{"formula": "K2AgFeF6", "sg": "Fm-3m", "xc": "r²SCAN+U", "formation energy [eV per atom]": -2.6}
{"formula": "CuZnSn3P5", "sg": "C2", "xc": "r²SCAN+rVV10", "density-of-states mass of the electrons [mₑ]": 0.07, "electron mass in the lightest direction [mₑ]": 0.07, "electron mass in the heaviest direction [mₑ]": 0.09, "electrons' distance to the next band at their edge [eV]": 0.45, "density-of-states mass of the holes [mₑ]": 0.75, "hole mass in the lightest direction [mₑ]": 0.18}
{"formula": "Ir4BeAl3", "sg": "Im-3m", "xc": "DFT (PBEsol)", "formation energy [eV per atom]": -0.8}
{"formula": "Sn5Sb4Te3", "sg": "P-3m1", "xc": "r²SCAN+rVV10", "computed band gap [eV]": 0.0}
{"formula": "strontium tellurite (SrTeO3)", "sg": "P2_1/m", "xc": "r2SCAN meta-GGA", "density [g/cm³]": 5.28, "cohesive energy [eV/atom]": 4.59, "lab value": "SrTeO3 (phase not stated): density 4.82 g/cm³"}
{"formula": "Li2AgFeF6", "sg": "R3", "xc": "PBE0", "band gap by PBE0 [eV]": 4.43}
{"formula": "Rb2Te3", "sg": "Pnma", "xc": "r²SCAN+rVV10", "volume [Å³ per atom]": 40, "lab value": "volume 40.83 Å³/atom (diffraction)"}
{"formula": "ScI2Cl", "sg": "C2/m", "xc": "r²SCAN+rVV10", "volume [Å³ per atom]": 35}
{"formula": "NaAlTe2", "sg": "I-4m2", "xc": "r²SCAN+rVV10", "density [g/cm³]": 4.21, "cohesive energy [eV/atom]": 3.20}
{"formula": "PbSb2O6-type SrSb2O6", "sg": "P-31m", "case": "temperature: 300, carriers: electrons, doping: 19", "xc": "r2SCAN meta-GGA", "electronic permittivity, as AMSET was given it": 3.2, "static permittivity, as AMSET was given it": 8.7, "polar phonon's effective energy [meV]": 48, "longitudinal modulus, as AMSET was given it [GPa]": 169}
{"formula": "barium hydride iodide (BaHI)", "sg": "P-6m2", "xc": "r²SCAN+rVV10", "magnetic moment [μB per atom]": 0.0}
{"formula": "wollastonite-type calcium metagermanate", "xc": "r2SCAN meta-GGA", "density [g/cm³]": 3.69, "energy above competing phases [meV/atom]": 12, "cohesive energy [eV/atom]": 5.42, "lab value": "density 3.75 g/cm³ (wollastonite type)"}
{"formula": "SrGa2Sn4", "sg": "Cm", "xc": "HSE06 hybrid DFT", "computed band gap [eV]": 0.0}
{"formula": "K2Zn(TeO3)2", "sg": "R-3m", "xc": "r2SCAN meta-GGA", "formation energy [eV per atom]": -1.5}
{"formula": "LiSiAsS", "sg": "P3m1", "xc": "HSE06 hybrid DFT", "computed least direct gap [eV]": 2.33}
{"formula": "AgGaAl6", "sg": "P-6m2", "xc": "DFT (PBEsol)", "phonon-limited resistivity at 300 K along the best direction [μΩ cm]": 6.95, "ratio of the highest to the lowest resistivity by direction": 1.32, "resistivity at 300 K of a square wire 8 nm wide [μΩ cm]": 13.2}
{"formula": "CaCdSn2O6", "sg": "R3", "xc": "a calculation of effective masses (r²SCAN on HSE06's structure, without spin-orbit coupling)", "mean hole mass [mₑ]": 3.65, "density-of-states mass of the electrons [mₑ]": 0.28, "electron mass in the lightest direction [mₑ]": 0.28, "electron mass in the heaviest direction [mₑ]": 0.31, "electrons' distance to the next band at their edge [eV]": 4.28, "density-of-states mass of the holes [mₑ]": 6.76}
{"formula": "NbTe4I", "sg": "C2/m", "xc": "HSE06 hybrid DFT", "computed band gap [eV]": 0.8}
{"formula": "1T-HfSe2", "sg": "P-3m1", "xc": "r²SCAN+D4", "lattice thermal conductivity in r2SCAN with dispersion forces at 300 K in the worst direction [W/(m K)]": 1.55, "mean width of the phonons, as a share of their frequency, at 300 K by the Boltzmann equation in r2SCAN [%]": 2.9, "ratio of the best direction's lattice thermal conductivity to the worst's at 300 K by the Boltzmann equation in r2SCAN": 7.43, "free path beyond which half of the heat is carried at 300 K by the Boltzmann equation in r2SCAN [nm]": 69.9, "mean lattice thermal conductivity with one isotope of each element at 300 K by the Boltzmann equation in r2SCAN [W/(m K)]": 8.25, "lattice thermal conductivity in its best direction at 300 K by the Boltzmann equation in r2SCAN [W/(m K)]": 11.50}
{"formula": "Ca3Rh(CN)3", "sg": "P6_3/m", "xc": "HSE06 hybrid DFT", "computed band gap [eV]": 1.3}
{"formula": "sodium stannite (Na2SnO2)", "sg": "Pbca", "xc": "r²SCAN+rVV10 with independent particles and HSE06's gap, at long wavelengths", "long-wave birefringence by independent particles": 0.211, "long-wave refractive index by independent particles": 2.07}
{"formula": "beta-tin(II) fluoride", "sg": "P2_12_12_1", "xc": "r2SCAN meta-GGA", "electronic permittivity": 3.24, "lowest optical vibration at Γ [cm⁻¹]": 37, "highest vibration at Γ, with the longitudinal shift [cm⁻¹]": 511, "mean frequency of the polar vibrations [cm⁻¹]": 75}
{"formula": "Li4MnZr2Br12", "sg": "Cmmm", "xc": "a learned potential, quasi-harmonic to first order, on a structure that the potential relaxed and DFT didn't", "mean linear thermal expansion at 300 K by a learned potential [10⁻⁶/K]": 33.4, "mean Grüneisen parameter at 300 K by a learned potential": 1.59, "thermal pressure coefficient at 300 K by a learned potential [MPa/K]": 2.51, "thermal expansion along a at 300 K by a learned potential [10⁻⁶/K]": 26.4, "thermal expansion along b at 300 K by a learned potential [10⁻⁶/K]": 52.1, "thermal expansion along c at 300 K by a learned potential [10⁻⁶/K]": 21.7}
{"formula": "Se2S", "sg": "P3m1", "xc": "r²SCAN, averaged at 300 K", "mean hole mass [mₑ]": 0.39}